DFT results

[DFT-PBE] wurtzite ZnO in P6_3mc: mean atomic volume = 12.4 Å3/atom [measured: volume = 11.90 Å³/atom (298 K, diffraction)]
[PET-OMAD-S (machine-learned potential)] cubic ZrN: mean atomic volume = 11.8 Å3/atom [measured: volume = 11.99 Å³/atom (diffraction)]
[r²SCAN+D3(BJ)] rhombohedral Bi2Se3 in R-3m: mean atomic volume = 29.0 Å3/atom [measured: volume = 28.38 Å³/atom (diffraction)]
[DFT-PBEsol] Nb1 Ru9 Ta1 W1 in P3m1: mean atomic volume = 14.2 Å3/atom
[DFT-PBE] As1 In3 P1 Sb1 in Cm: mean atomic volume = 30.4 Å3/atom
[PET-MAD-S 1.6+D3(BJ) (machine-learned potential)] Mo1 Se2 Te2 W1 in Pmn2_1: mean atomic volume = 23.3 Å3/atom
[DFT-r2SCAN] Na6ZnGe2 in C2/m: mean atomic volume = 24.6 Å3/atom
[DFT (LDA)] wurtzite CdO in P63mc: mean atomic volume = 15.5 Å3/atom [measured: CdO (Fm-3m): volume = 12.95 Å³/atom (diffraction)]
[PET-MAD-S 1.6 (machine-learned potential)] HfTiSe4 in I41/amd: mean atomic volume = 26.0 Å3/atom
[DFT (LDA)] Mo2 W1 in P-3m1: mean atomic volume = 15.2 Å3/atom
[MACE-MPA-0 (machine-learned potential)] monoclinic AlGaO3 in C2/m: mean atomic volume = 10.2 Å3/atom
[Tersoff (force field)] diamond-cubic Ge in Fd-3m: mean atomic volume = 22.6 Å3/atom [measured: volume = 22.64 Å³/atom (298 K, diffraction)]